Computed values

crystal & symmetry & expt. & method & atomic volume [A^3/atom] \\
\hline
ordered Ba₀.₅Sr₀.₅TiO₃ & Fm-3m & - & PBE+U & 12.7 \\
W3MoS4Te2Se2 & Pm & - & rev-vdW-DF2 & 20.5 \\
ordered Cd₀.₅Zn₀.₅ & Pm-3m & - & PET-OMat-S (machine-learned potential) & 19.9 \\
Y₂CSe & R-3m & - & MACE-MPA-0 (machine-learned potential) & 20.3 \\
Th & Fm-3m & volume 32.86 Å³/atom (diffraction) & r2SCAN & 32.0 \\
Rh₃CoNi₂ & R32 & - & SevenNet-0 (machine-learned potential) & 12.7 \\
WMo₂Si₆ & Immm & - & MACE-MPA-0 (machine-learned potential) & 13.6 \\
ordered Mg₀.₅Cd₀.₂₅Hg₀.₂₅Te & Cm & - & PET-OMat-S (machine-learned potential) & 35.5 \\
ordered W₀.₅Mo₀.₅Ge & P-3m1 & - & PBEsol & 15.5 \\
Bi2Te3-type In₂Te₃ & R-3m & In2Te3 (F-43m): volume 35.18 Å³/atom (diffraction) & LDA & 28.7 \\
HfNi₂Sb & P6₃/mmc & - & PET-OMat-S (machine-learned potential) & 15.9 \\
PtNiGeSi & Pmn2₁ & - & PBE & 14.6 \\
Fe₆SSe₅ & Pm & - & rev-vdW-DF2 & 17.8 \\
V₂CAs & P6₃/mmc & - & PBEsol & 11.5 \\
GeSi3 & C2/m & - & PBE & 21.3 \\
TaZrTeS₃ & Pm & - & PBE+D3(BJ) & 21.9 \\
NaLaCd₄P₄ & P2/m & - & PBEsol & 22.3 \\
Ga₅AlN₆ & P31m & - & PET-OMAD-S+D3(BJ) (machine-learned potential) & 11.0 \\
ordered Cs₀.₅Rb₀.₅Cl₀.₅I₀.₅ & Cmm2 & - & PBEsol & 37.4 \\
TaWCN & Cm & - & MACE-MPA-0 (machine-learned potential) & 10.6 \\
ordered MoGe₀.₅Si₁.₅ & Amm2 & - & PBEsol & 13.7 \\
ordered Cs₀.₅Rb₀.₅Ti₂CP & I4mm & - & PBE & 24.5 \\
ordered Sc₀.₅In₀.₂₅Al₀.₂₅N & C2/m & - & PET-OMAD-S (machine-learned potential) & 10.8 \\
ordered Hf₀.₅Zr₀.₅S₂ & Pc & - & PET-OMat-S (machine-learned potential) & 20.1 \\